Simulation summary

PtMn in P4/mmm, No. 123, +2.25% uniaxial strain along [100]
functional: DFT-PBEsol
remark: doubtful: the run may have ended in a false, metastable or unconverged electronic or spin state
lattice constant c: 3.647 Å
experiment: unstrained PtMn (P4/mmm): c = 3.67 Å (powder)

SeO₂ (selenium(IV) oxide) in Pmc2₁, No. 26, +2% biaxial strain in the (010) plane
functional: HSE06+D3
remark: doubtful: two programs disagree under rev-vdW-DF2
lattice constant c: 7.959 Å

CuAlTe2 in I-42d, -1.6% uniaxial strain along [100]
functional: DFT-HSE06
lattice constant c: 12.08 Å
density: 5.216 g/cm³
mean distance to the nearest neighbour: 2.607 Å
shortest distance from Cu to its first shell of neighbours: 2.599 Å
longest distance from Cu to its first shell of neighbours: 2.601 Å
mean transverse strain: 0.637 %
experiment: unstrained CuAlTe2 (chalcopyrite, I-42d): a = 5.976, c = 11.8 Å (298 K), density 5.5 g/cm³

Ba₃As₂Sb in P-62m, No. 189, -2.4% biaxial strain in the (10-10) plane
functional: DFT-HSE06
lattice constant c: 6.473 Å
density: 5.049 g/cm³
mean distance to the nearest neighbour: 3.000 Å
shortest distance from As to its first shell of neighbours: 2.561 Å
longest distance from As to its first shell of neighbours: 2.561 Å
strain normal to the (10-10) plane: 2.178 %

VCo₃ in P6₃/mmc, No. 194, -3% biaxial strain in the (10-10) plane
functional: DFT-r2SCAN
lattice constant c: 11.64 Å
density: 9.380 g/cm³
mean distance to the nearest neighbour: 2.372 Å
shortest distance from V to its first shell of neighbours: 2.374 Å
longest distance from V to its first shell of neighbours: 2.485 Å
strain normal to the (10-10) plane: 2.036 %
experiment: unstrained VCo3 (P63/mmc): a = 5.032, c = 12.27 Å (diffraction)

PbSnTe₂ in P4/mmm, No. 123, -1.5% biaxial strain in the (001) plane
functional: DFT-r2SCAN
lattice constant c: 6.475 Å
density: 7.376 g/cm³
mean distance to the nearest neighbour: 3.178 Å
shortest distance from Pb to its first shell of neighbours: 3.178 Å
longest distance from Pb to its first shell of neighbours: 3.237 Å
strain normal to the (001) plane: 0.071 %

Sr₂Pt₄Si₃ in I-4m2, No. 119, -3% biaxial strain in the (100) plane
functional: DFT-r2SCAN
lattice constant c: 19.50 Å
density: 10.09 g/cm³
mean distance to the nearest neighbour: 2.554 Å
shortest distance from Si to its first shell of neighbours: 2.334 Å
longest distance from Si to its first shell of neighbours: 2.621 Å
strain normal to the (100) plane: 3.632 %

Ba3In2O6 in I4/mmm, -1.5% uniaxial strain along [100]
functional: DFT-r2SCAN
lattice constant c: 21.71 Å
density: 6.409 g/cm³
mean distance to the nearest neighbour: 2.253 Å
shortest distance from Ba to its first shell of neighbours: 2.564 Å
longest distance from Ba to its first shell of neighbours: 2.792 Å
mean transverse strain: 0.627 %
experiment: unstrained Ba3In2O6 (I4/mmm): a = 4.192, c = 21.689 Å (diffraction)

W₂GaC in R3m, No. 160
functional: DFT-r2SCAN
remark: doubtful: two programs disagree under PBEsol
lattice constant c: 20.27 Å

Pd₅AuIn₄ in P4/mmm, No. 123, +2% biaxial strain in the (100) plane
functional: DFT-r2SCAN
lattice constant c: 16.47 Å
density: 11.34 g/cm³
mean distance to the nearest neighbour: 2.812 Å
shortest distance from Pd to its first shell of neighbours: 2.764 Å
longest distance from Pd to its first shell of neighbours: 3.350 Å
strain normal to the (100) plane: -2.998 %

MnFeZn₂ in I4/mmm, No. 139, at 3 GPa
functional: DFT-r2SCAN
remark: doubtful: two programs disagree under PBEsol
lattice constant c: 7.440 Å

VTaSiC₃ in P3m1, No. 156, -0.5% uniaxial strain along [1-100]
functional: DFT-r2SCAN
lattice constant c: 8.165 Å
density: 6.856 g/cm³
mean distance to the nearest neighbour: 1.943 Å
shortest distance from Si to its first shell of neighbours: 1.916 Å
longest distance from Si to its first shell of neighbours: 1.926 Å
mean transverse strain: 0.128 %

Ba₃Y₄O₉ in R3, No. 146, -2% biaxial strain in the (10-10) plane
functional: DFT-PBEsol
lattice constant c: 24.77 Å
density: 5.813 g/cm³
mean distance to the nearest neighbour: 2.271 Å
shortest distance from O to its first shell of neighbours: 2.170 Å
longest distance from O to its first shell of neighbours: 2.408 Å
strain normal to the (10-10) plane: 1.633 %
experiment: unstrained Ba3Y4O9 (R3): a = 6.11, c = 25.187 Å (293 K, X-ray and neutron powder diffraction)

CaPS₃ in R-3, No. 148, +4.5% uniaxial strain along [1-100]
functional: HSE06+D3
lattice constant c: 19.77 Å
density: 2.230 g/cm³
mean distance to the nearest neighbour: 2.186 Å
shortest distance from Ca to its first shell of neighbours: 2.837 Å
longest distance from Ca to its first shell of neighbours: 2.966 Å
mean transverse strain: -0.952 %

CdGa4As4Se in R3m, +3% uniaxial strain along [11-20]
functional: DFT-HSE06
lattice constant c: 50.25 Å
density: 5.263 g/cm³
mean distance to the nearest neighbour: 2.474 Å
shortest distance from Ga to its first shell of neighbours: 2.432 Å
longest distance from Ga to its first shell of neighbours: 2.499 Å
mean transverse strain: -0.649 %

UNi2Ge2 in I4/mmm, +3% biaxial strain in the (100) plane
functional: DFT-PBEsol
lattice constant c: 9.879 Å
density: 10.56 g/cm³
mean distance to the nearest neighbour: 2.488 Å
shortest distance from Ge to its first shell of neighbours: 2.346 Å
longest distance from Ge to its first shell of neighbours: 2.482 Å
strain normal to the (100) plane: -3.557 %
experiment: unstrained UNi2Ge2 (I4/mmm): a = 4.106, c = 9.464 Å (diffraction)